First-principles data

compound & space group & system & method & remark & result & experiment \\
\hline
rhombohedral O18 S6 & #148 & - & r2SCAN+D4 & - & magnitude of the lattice energy 124.4 kJ/mol & - \\
rhombohedral La2 Mg1 O6 Si1 & #148 & - & HSE06 & - & theoretical energy gap 5.42 eV & - \\
orthorhombic CuGeO3 & - & - & r²SCAN & - & enthalpy of formation -1.36 eV atom⁻¹ & - \\
monoclinic Ba1 Cr1 Mn1 O6 & #11 & - & r2SCAN+U & - & mean atomic volume 14.2 A^3/atom & - \\
cubic Fe3 Pt1 & #223 & double counting: fixed, bands: r2scan, kelvin: 600 & r2SCAN+DMFT at 600 K with a fixed double counting & - & relative DMFT spectral weight of the magnetic ions at the poorer gap edge (taken as 0 for no gap or a gap set by a wide band) 0.00 %; mean persistent Fe moment (DMFT) 2.22 μB & - \\
full-Heusler Co2ZrSi & - & - & r²SCAN & - & enthalpy of formation -0.54 eV atom⁻¹ & - \\
monoclinic Cu4 O8 Ti3 & #13 & - & r²SCAN & - & K_0 108 GPa & - \\
orthorhombic Cr2 Ga3 Si1 & #63 & - & r²SCAN & - & net magnetic moment μ 0.00 μ_B/atom & - \\
orthorhombic Fe8 Mn3 O16 & #40 & - & r2SCAN+U & - & net magnetic moment μ 0.48 μ_B/atom & - \\
tetragonal C5 Fe2 Sb1 Ti5 & #123 & - & PBEsol & - & mean atomic volume 10.8 A^3/atom & - \\
trigonal La3 Ru7 & #150 & - & r²SCAN & - & enthalpy of formation -0.09 eV atom⁻¹ & - \\
orthorhombic As1 Ni3 Ti2 Zr1 & #63 & - & r²SCAN & - & net magnetic moment μ 0.00 μ_B/atom & - \\
Sc3TiMnP5 & P4/nmm & - & r2SCAN+rVV10 & - & mean atomic volume 17.9 A^3/atom & - \\
Ga4Ge3 & P63/m & - & r²SCAN & - & enthalpy of formation 0.20 eV atom⁻¹ & - \\
trigonal C18 Sb1 Te3 V2 & #164 & - & r²SCAN & the magnetic order is undecided & net magnetic moment μ 0.09 μ_B/atom & - \\
AuSe & P42/mmc & no spin & r2SCAN+rVV10 & - & enthalpy of formation 0.08 eV atom⁻¹ & AuSe (C2/m): formation enthalpy -7.95 kJ/mol (powder, 298.15 K, Knudsen effusion vapour pressure) \\
monoclinic Ag1 Nb1 O5 Ti1 & #12 & - & r²SCAN & - & crystallographic density D_x 5.01 g/cm^3; energy relative to competing phases 13 meV per atom; cohesive energy 6.07 eV atom⁻¹ & - \\
tetragonal Cs1 Se2 V1 & #122 & - & HSE06 & - & theoretical minimum vertical gap between the valence and conduction bands 1.16 eV & - \\
trigonal O1 Tl2 & #164 & (0001) facet & r2SCAN+rVV10 & - & ionization potential 4.99 eV & - \\
ZrFe4P2 & P42/mnm & - & r2SCAN with spin-orbit coupling in second variation & - & orbital moment m_L of the most magnetic atom calculated with r²SCAN 0.056 μB & - \\
orthorhombic Fe6 Ga1 Ti5 & #65 & double counting: fixed, bands: pbesol, kelvin: 600 & PBEsol+DMFT at 600 K with a fixed double counting, paramagnetic & - & paramagnetic DMFT band gap 0.0 eV; mass enhancement m*/m from DFT+DMFT 1.27; Sommerfeld coefficient γ per formula unit from DMFT 16.5 mJ/(mol K²); max. long-lived local moment m_z (DMFT, PM phase) 0.16 μB; max. local √⟨m_z²⟩ (DMFT) 1.67 μB & - \\
triclinic Ba1 Se4 V1 & #1 & - & r²SCAN & - & theoretical minimum vertical gap between the valence and conduction bands 0.38 eV & - \\
CuFeO2 & I41cd & - & r2SCAN+U & - & mean atomic volume 15.1 A^3/atom & CuFeO2 (R-3m): volume 11.41 Å³/atom (diffraction) \\
triclinic N5 Sc2 Ta1 Zr1 & #2 & - & r²SCAN & - & enthalpy of formation -1.78 eV atom⁻¹ & - \\